Computed values

Mn₆CBi₄ [#194]; GGA-PBE; lattice constant a 5.846 Å; lattice constant c 13.82 Å
Li₂ZnSnS₄ [#82]; GGA-PBE; lattice constant a 5.684 Å; lattice constant c 10.86 Å; density 3.089 g/cm³; mean distance to the nearest neighbour 2.393 Å; shortest distance from Sn to another atom 2.429 Å [experiment: Li2ZnSnS4 (phase not stated): density 3.173 g/cm³ (calculated from X-ray cell)]
CoNiGe2 [Pmc21], +1.5% biaxial strain in the (100) plane; GGA-PBE; lattice constant a 3.333 Å; lattice constant b 6.039 Å; lattice constant c 5.392 Å; density 8.043 g/cm³; mean distance to the nearest neighbour 2.350 Å; shortest distance from Co to its first shell of neighbours 2.340 Å
WRuIr₂O₈ [#47], -4.5% biaxial strain in the (001) plane; GGA-PBE; lattice constant a 2.986 Å; lattice constant b 6.191 Å; lattice constant c 6.731 Å; density 10.64 g/cm³; mean distance to the nearest neighbour 1.923 Å; shortest distance from Ru to its first shell of neighbours 1.863 Å
ordered SnS₁.₂₅Se₀.₇₅, 2D slab; DFT-LDA; lattice constant a 7.336 Å; mean distance to the nearest neighbour 2.584 Å; height between the outermost atoms 3.059 Å; shortest distance from Sn to its first shell of neighbours 2.553 Å; longest distance from Sn to its first shell of neighbours 2.663 Å
Na₃PS₄ (sodium thiophosphate) [#114], at 3 GPa; DFT-LDA; lattice constant a 6.593 Å; lattice constant c 6.687 Å; density 2.608 g/cm³; mean distance to the nearest neighbour 2.295 Å [experiment: Na3PS4 (cubic, I-43m) at ambient pressure: density 2.2 g/cm³ (approximate value); Na3PS4 (tetragonal, P-421c) at ambient pressure: a = 6.952, c = 7.076 Å]
AlPO₄ (aluminium phosphate) [#82]; GGA-PBEsol; lattice constant a 5.050 Å; lattice constant c 7.417 Å; density 2.141 g/cm³; mean distance to the nearest neighbour 1.568 Å [experiment: AlPO4 (phase not stated): density 2.56 g/cm³ (296 K)]
NaCl-type lithium hydride, +0.8% uniaxial strain along [111]; GGA-PBEsol; lattice constant a 3.983 Å; density 0.836 g/cm³; mean distance to the nearest neighbour 1.991 Å; shortest distance from H to its first shell of neighbours 1.991 Å; longest distance from H to its first shell of neighbours 1.991 Å; mean transverse strain -0.030 % [experiment: unstrained LiH (fcc, Fm-3m): a = 4.093 Å (298 K); unstrained LiH (rock-salt, Fm-3m): density 0.8 g/cm³]
Ba3BPO3 [P63/mmc]; GGA-PBEsol; lattice constant a 5.467 Å; lattice constant c 13.37 Å; density 4.815 g/cm³; mean distance to the nearest neighbour 2.129 Å [experiment: a = 5.502, c = 13.506 Å (diffraction)]
Eu₃La₂Ir₃Al₂ [#199]; PBE+U; lattice constant a 10.04 Å
WMoTe4 [Pm]; PBE+D3(BJ); lattice constant a 6.298 Å; lattice constant b 3.481 Å; lattice constant c 13.40 Å; density 8.934 g/cm³; mean distance to the nearest neighbour 2.737 Å; β of the conventional cell 90.31 °
CrMoB₈ [#12]; GGA-PBEsol; lattice constant a 7.426 Å; lattice constant b 2.889 Å; lattice constant c 7.403 Å; density 4.956 g/cm³; mean distance to the nearest neighbour 1.825 Å; β of the conventional cell 98.49 °
YNb₃C₃ [#187], +1.5% biaxial strain in the (0001) plane; GGA-PBE; lattice constant a 3.528 Å; lattice constant c 10.67 Å; density 5.830 g/cm³; mean distance to the nearest neighbour 2.148 Å; shortest distance from Nb to its first shell of neighbours 2.037 Å; longest distance from Nb to its first shell of neighbours 2.287 Å
NbWS₂Te₂ [#187], -3.6% biaxial strain in the (0001) plane; rev-vdW-DF2; lattice constant a 3.291 Å; lattice constant c 13.20 Å; density 7.998 g/cm³; mean distance to the nearest neighbour 2.595 Å; shortest distance from W to its first shell of neighbours 2.721 Å; longest distance from W to its first shell of neighbours 2.721 Å
Nd₂Fe₁₃Co₄B₂ [#12]; GGA-PBE; lattice constant a 9.665 Å; lattice constant b 8.696 Å; lattice constant c 6.547 Å; β of the conventional cell 98.20 °
Ni₃B (trinickel boride) [#62], -1.2% uniaxial strain along [010]; r²SCAN; lattice constant a 5.180 Å; lattice constant b 6.478 Å; lattice constant c 4.352 Å; density 8.500 g/cm³; mean distance to the nearest neighbour 2.012 Å; shortest distance from B to its first shell of neighbours 2.011 Å [experiment: Ni3B (Pnma): a = 5.227, b = 6.613, c = 4.39 Å (powder XRD, on the paper's own axes); unstrained Ni3B (Pnma): density 8.17 g/cm³ (298 K)]
ordered In₀.₂₅Ga₀.₂₅Al₀.₅N [#156]; GGA-PBE; lattice constant a 3.254 Å; lattice constant c 10.64 Å; density 5.010 g/cm³; mean distance to the nearest neighbour 1.946 Å
CuAlAsBr [#24], -1.6% biaxial strain in the (001) plane; GGA-PBE; lattice constant a 5.813 Å; lattice constant b 6.010 Å; lattice constant c 11.59 Å; density 4.026 g/cm³; mean distance to the nearest neighbour 2.376 Å; shortest distance from Al to its first shell of neighbours 2.390 Å
bcc Fe [Im-3m]; GGA-PBEsol; lattice constant a 2.786 Å; density 8.581 g/cm³; mean distance to the nearest neighbour 2.412 Å [experiment: a = 2.866 Å (bcc, bulk), density 7.88 g/cm³ (bcc, 298 K)]
trigonal tellurium [#152], -1.5% biaxial strain in the (0001) plane; PBE+D3(BJ); lattice constant a 4.232 Å; lattice constant c 6.027 Å; density 6.800 g/cm³; mean distance to the nearest neighbour 2.945 Å; shortest distance from Te to its first shell of neighbours 2.945 Å; longest distance from Te to its first shell of neighbours 2.945 Å [experiment: unstrained Te (P3221): a = 4.456, c = 5.928 Å (293 K, selected value from a critical compilation); unstrained Te (hexagonal-rhombohedral, P3121): density 6.24 g/cm³ (293 K)]
ordered Ge₀.₅Si₀.₅O₂ [#65], +0.5% biaxial strain in the (100) plane; GGA-PBE; lattice constant a 6.116 Å; lattice constant b 6.233 Å; lattice constant c 2.815 Å; density 5.099 g/cm³; mean distance to the nearest neighbour 1.827 Å; shortest distance from O to its first shell of neighbours 1.817 Å
Hf₃P₂S₃ [#189]; GGA-PBE; lattice constant a 7.113 Å; lattice constant c 3.566 Å; density 7.372 g/cm³; mean distance to the nearest neighbour 2.568 Å; shortest distance from Hf to its first shell of neighbours 2.488 Å; longest distance from Hf to its first shell of neighbours 2.809 Å
CoAg₂Cu₂ [#160]; GGA-PBEsol; lattice constant a 2.684 Å; lattice constant c 32.34 Å; density 9.918 g/cm³; mean distance to the nearest neighbour 2.600 Å; shortest distance from Cu to its first shell of neighbours 2.474 Å; longest distance from Cu to its first shell of neighbours 2.708 Å
La₂ScAlO₆ [#148]; GGA-PBE; lattice constant a 5.615 Å; lattice constant c 13.53 Å; density 6.009 g/cm³; mean distance to the nearest neighbour 2.046 Å